DFT-HSE06 gives Li2Al2Se3Te [C2] a calculated band gap of 3.52 eV. DFT-r2SCAN gives D019 V3Sn [P63/mmc] (at 2 GPa) a volume of 15.2 Å³/atom. When V3Sn (P63/mmc) at ambient pressure is measured, the volume is 15.99 Å³/atom (diffraction). DFT-PBEsol gives SiGe [Imm2] (-0.5% biaxial strain in the (010) plane) an energy relative to the unstrained cell of 0.670 meV/atom and a mean in-plane stress, positive in tension of -0.936 GPa. DFT-PBE gives TiV₂Sn [I4/mcm] a magnetic moment of 0.00 μB/atom. PBE+D3(BJ) gives ZrTiSe₄ [P2/m] a shortest distance from Zr to its first shell of neighbours of 2.661 Å and a longest distance from Zr to its first shell of neighbours of 2.664 Å. DFT-PBEsol gives InScB₂S₆ [R3̄] a formation energy of -0.77 eV/atom. DFT-PBEsol gives LiDySe₂ [R3̄m] a volume of 22.2 Å³/atom. DFT (LDA) gives rock-salt stannous selenide [Fm3̄m] (uniaxial strain ε = -0.75% along [001]) a volume of 26.1 Å³/atom. Experiment gives unstrained SnSe (Fm-3m) a volume of 27.27 Å³/atom (diffraction). DFT-PBEsol predicts that cubic perovskite lanthanum aluminium oxide (+2% (111) biaxial strain) (remark: doubtful) has a hole mass (harmonic mean over directions) of 0.912 m_e. GW (G₀W₀@PBE) predicts that GaAlSb₂ [P3m1] has a calculated smallest direct gap of 0.789 eV. PET-OMat-S (machine-learned potential) gives LiMnAsO4 [Pnma] (remark: not the ground state) a volume of 12.1 Å³/atom. DFT-r2SCAN predicts that chalcopyrite zinc germanium diarsenide has a lattice constant a of 5.674 Å, a lattice constant c of 11.21 Å, a density of 5.299 g/cm³, a mean distance to the nearest neighbour of 2.445 Å and a shortest distance from Zn to another atom of 2.450 Å. Measurements on it find a = 5.67 Å (chalcopyrite, X-ray diffraction) and a density of 5.32 g/cm³ (chalcopyrite).